DFT-PBEsol gives Na3TaS4 (space group P-43m) a lowest optical phonon at the zone centre (negative if imaginary) of 42.39 cm⁻¹, a mean electronic relative permittivity of 2.315, a mean lattice thermal conductivity at 300 K of 0.668 W/(m K), a mean lattice thermal conductivity at 300 K with a single isotope of each element of 0.667 W/(m K), a long-wavelength refractive index (mean over directions) of 1.522 and a birefringence (extraordinary less ordinary index) of 0.000.
DFT-PBEsol gives tetragonal WRu2Cu intermetallic (space group P4/mmm) a volume of 13.6 Å³/atom.
DFT (r2SCAN) predicts that rhombohedral Pt6SnPb5 intermetallic (space group R32) (-2.25% (0001) biaxial strain) has a volume of 21.3 Å³/atom.
r2SCAN+D3(BJ) predicts that NaAlVO4 (space group I-4) has a volume of 14.2 Å³/atom.
DFT-PBEsol predicts that tetragonal sodium magnesium aluminum sulfide (NaMg2AlS4) (space group I-42m) (remark: doubtful) has a hole mass (harmonic mean over directions) of 1.735 m_e.
PET-OMAD-S (machine-learned potential) gives rhombohedral Cd4MgS4Se (space group R3m) (+1.6% (11-20) biaxial strain) a volume of 25.3 Å³/atom.
rVV10 gives rhombohedral Cd3Sb2S4Te2 (space group R-3m) a bulk modulus of 46 GPa.
r2SCAN+SOC gives rhombohedral Ga5As2Sb3 (space group R3m) an energy of formation of -0.29 eV/atom.
hybrid DFT (HSE06) gives tetragonal CsMg4PAs2 (space group P4/mmm) (+2% (100) biaxial strain) a lowest optical phonon at the zone centre (negative if imaginary) of 30.22 cm⁻¹.
CAM-B3LYP gives monoclinic lithium cadmium thorium telluride (Li2CdThTe4) (space group P2/m) a theoretical band gap of 3.88 eV.
hybrid DFT (HSE06) predicts that tetragonal zinc lead phosphide (ZnPbP2) (space group I-42d) (+2% (001) biaxial strain) has a theoretical band gap of 0.41 eV.
hybrid DFT (HSE06) predicts that MnRh (space group Pm-3m) (+0.8% biaxial strain in the (110) plane) has a volume of 14.8 Å³/atom. Measurements on unstrained MnRh (Pm-3m) find a volume of 14.10 Å³/atom (diffraction).
DFT (r2SCAN) gives hexagonal titanium selenide (TiSe2) (space group P6_3mc) (+1.6% (0001) biaxial strain) a density of states within about 0.2 eV of the Fermi level of 0.243 states/eV per atom.
DFT (r2SCAN) predicts that TaNO (space group I41md) (+0.75% biaxial strain in the (001) plane) has a lowest optical phonon at the zone centre (negative if imaginary) of 92.47 cm⁻¹, a mean electronic relative permittivity of 6.726 and a long-wavelength refractive index (mean over directions) of 2.593.
DFT (r2SCAN) predicts that trigonal barium tin telluride (BaSn2Te3) (space group P-3m1) (remark: without LO-TO splitting) has a top optical phonon of 131 cm-1.
AM05 predicts that Pd5ZnSe (space group P4/mmm) has a density of states within about 0.2 eV of the Fermi level of 0.255 states/eV per atom.